Computed values

Formula & Space group & System & Functional & Remark & Result & observed \\
\hline
Ti-Ag-Cu compound Ti$_2$AgCu & P4mm, No. 99 & +1.5% biaxial strain in the (001) plane, other dimensions held & DFT (PBE) & - & ⟨d$_{NN}$⟩ 2.730 Å; minimum distance from Ti to its nearest neighbors 2.673 Å; maximum first-shell Ti–neighbour separation r$_{max}$ 3.304 Å & - \\
Ga2Al2P3As & Cm & +1.5% uniaxial strain along [001], other dimensions held & HSE06@PBE & - & computed electronic band gap 1.83 eV & - \\
silicon(IV) oxide & Fddd, No. 70 & - & DFT-LDA & - & average volume per atom 13.4 Å³/atom & SiO2 (P3221): volume 12.54 Å³/atom (diffraction) \\
TaNbMo$_4$P$_6$ (tantalum niobium molybdenum phosphide) & Cm, No. 8 & -1.5% biaxial strain in the (100) plane & r2SCAN meta-GGA & - & unit-cell parameter a 11.38 Å; lattice parameter b 6.352 Å; lattice parameter c 5.576 Å; crystallographic density D$_x$ 7.968 g cm⁻³; ⟨d$_{NN}$⟩ 2.448 Å; minimum distance from Mo to its nearest neighbors 2.427 Å & - \\
Ga$_3$AlN$_2$As$_2$ & Cmm2, No. 35 & +1% biaxial strain in the (001) plane & DFT-LDA & - & average DOS within approximately ±0.2 eV of the Fermi level 0.115 states/eV per atom & - \\
ordered GaTe$_{0.5}$Se$_{0.5}$ & P3m1, No. 156 & -0.8% biaxial strain in the (0001) plane & PBE+D3(BJ) & - & computed minimum vertical band gap 0.440 eV & GaTe0.5Se0.5 (alloy, monoclinic, C2/m): band gap 1.8 eV (nanostructure, photoluminescence) \\
In$_2$TeP & P4mm, No. 99 & at 1 GPa & SevenNet-0 (machine-learned potential) & doubtful: it relaxed to a cell whose proportions differ from the given one's by over 8% & average volume per atom 27.5 Å³/atom & - \\
BaSrZr$_2$O$_6$ (barium strontium zirconium oxide) & Pmm2, No. 25 & +0.75% biaxial strain in the (001) plane & r2SCAN meta-GGA & - & E$_{strain}$ 1.803 meV atom⁻¹; mean in-plane stress σ$_∥$ (positive = tensile) 2.610 GPa & - \\
zinc-blende aluminum monophosphide & - & +2.25% biaxial strain in the (001) plane & DFT (PBE) & - & low-frequency dielectric constant 10.5 & unstrained AlP (F-43m): static permittivity 9.8 (300 K) \\
Ti-W compound TiW$_4$ & Fmmm, No. 69 & - & WC & - & computed electronic band gap 0.00 eV & - \\
NiAs-type SnCu & - & -3% uniaxial strain along [0001] & DFT (PBEsol) & - & mean transverse normal strain 0.751 % & - \\
HfNbTi$_2$O$_8$ (hafnium niobium titanium oxide) & Pmmm, No. 47 & at 4 GPa & AM05 & - & average DOS within approximately ±0.4 eV of the Fermi level 0.404 states/eV per atom & - \\
Cd2ZnTe3 & Cm & +1% uniaxial strain along [001], other dimensions held & RPBE & - & computed electronic band gap 0.69 eV & - \\
rock-salt mercury(II) sulfide & Fm-3m, No. 225 & - & MACE-MPA-0 (machine-learned potential) & - & average volume per atom 21.9 Å³/atom & HgS (F-43m): volume 25.05 Å³/atom (diffraction) \\
cubic indium digermanate & - & at 6 GPa & DFT (PBEsol) & - & average volume per atom 10.3 Å³/atom & In2Ge2O7 (C2/m) at ambient pressure: volume 12.73 Å³/atom (300 K, diffraction) \\
2H-tungsten(IV) sulfide & P6$_3$/mmc, No. 194 & - & DFT-LDA & - & elastic tensor component C$_{33}$ 77.53 GPa; elastic tensor component C$_{44}$ 28.66 GPa; polycrystalline Poisson's ratio ν (Hill average) 0.195 & - \\